DFT results

Within HSE06 hybrid DFT, Ti2PtPd (Cmmm) is found to have a calculated energy band gap of 0.00 eV.

zinc-blende cadmium(II) sulfide ([110], [001] shear strain component = +1.5%) was studied in PET-OMat-S (machine-learned potential), where its average κ_L at 300 K equals 16.92 W/(m·K) and its average lattice thermal conductivity of the isotopically pure crystal at 300 K equals 17.77 W/(m·K). When unstrained CdS (P63mc) is measured, the thermal conductivity is 20 W/(m K) (283 K, handbook value).